Computed values

crystal	symmetry	system	method	remark	result	measured
TiTa2Nb2N5	No. 160	pressurized to 8 GPa	DFT-PBE	-	lattice parameter a 3.071 Å; unit-cell parameter c 37.86 Å; volumetric mass density 10.72 g/cm^3; average nearest-neighbor distance 2.162 Å; shortest N–neighbor distance in the first coordination shell 2.110 Å; largest N–ligand distance in the first coordination shell 2.208 Å	-
MnCoFe3Ni3	P-4m2	-	DFT-PBE	not the ground state	mean density of states in a window of roughly ±0.2 eV centred on E_F 1.070 states/eV per atom; electron spin polarization in an energy window around E_F -36.97 %; largest local magnetic moment (spin contribution) 2.834 Bohr magnetons	-
SnSiGe2	I-42d	+1.5% biaxial strain in the (001) plane	DFT-r2SCAN	-	reciprocal of the direction-averaged inverse hole effective mass 0.074 m0	-
bcc Mo	-	-	DFT-PBEsol	-	elastic constant C44 106.0 GPa	C44 = 109.2 GPa (single crystal, 273 K)
Ni4Si3Ge	No. 6	-2.25% biaxial strain parallel to (010)	DFT-PBE	-	lattice parameter a 5.132 Å; b-axis lattice constant 3.476 Å; unit-cell parameter c 5.564 Å; volumetric mass density 6.552 g/cm^3; average nearest-neighbor distance 2.294 Å; shortest Si–neighbor distance in the first coordination shell 2.272 Å	-
ZnSnO3	R3c	-	TASK	-	reciprocal of the direction-averaged inverse hole effective mass 2.292 m0	-
CsSnI2Br perovskite	No. 123	uniaxially strained by +0.75% along [100]	PBE+D3	doubtful: the gap is so narrow that the bands may be crossed or inverted	calculated energy gap 0.1 eV	unstrained CsSnI2Br (phase not stated): optical gap = 1.37 eV (Tauc plot)
4H-SiC	No. 186	+2.25% biaxial strain parallel to (0001), zero out-of-plane strain	non-SCC DFTB (tight binding)	without LO-TO splitting	ω_max(Γ) 755 1/cm	unstrained SiC (3-layer polytype, F-43m): highest zone-centre phonon = 795 cm⁻¹ (Raman)
Hf2ZrO6	No. 164	pressurized to 10 GPa	DFT-PBEsol	-	lattice parameter a 3.529 Å; unit-cell parameter c 8.645 Å; volumetric mass density 9.691 g/cm^3; average nearest-neighbor distance 2.157 Å; shortest Zr–neighbor distance in the first coordination shell 2.164 Å; largest Zr–ligand distance in the first coordination shell 2.172 Å	-
YSc2InN4	No. 25	-2% biaxial strain parallel to (001)	DFT-PBEsol	-	volume 12 Å3/atom	-
LiInS2	No. 156	-	DFT-PBEsol	-	average electron effective mass 0.17 m0	-
ZnAl2SiN4	No. 6	-	DFT-PBE	doubtful: it includes the strain energy of another functional's geometry	E_f -1.0 eV/atom	-
TiMoPt2Ni2	No. 12	+2% biaxial strain parallel to (001)	DFT-PBEsol	-	mean density of states in a window of roughly ±0.2 eV centred on E_F 0.763 states/eV per atom	-
MgZn3S4	No. 6	uniaxially strained by +2.4% along [010]	PET-OMat-S (machine-learned potential)	-	strain energy E_s 2.723 meV/atom; uniaxial normal stress (compression negative) 1.725 GPa	-
TaCrC2	No. 123	-	WC	-	mean density of states in a window of roughly ±0.2 eV centred on E_F 0.568 states/eV per atom; ⟨v_F⟩ 3.217 10⁵ m/s; electron spin polarization in an energy window around E_F 44.97 %; largest local magnetic moment (spin contribution) 2.046 Bohr magnetons	-
VSnPtSe6	No. 156	-	DFT (LDA)	doubtful: it includes the strain energy of another functional's geometry	E_f -0.4 eV/atom	-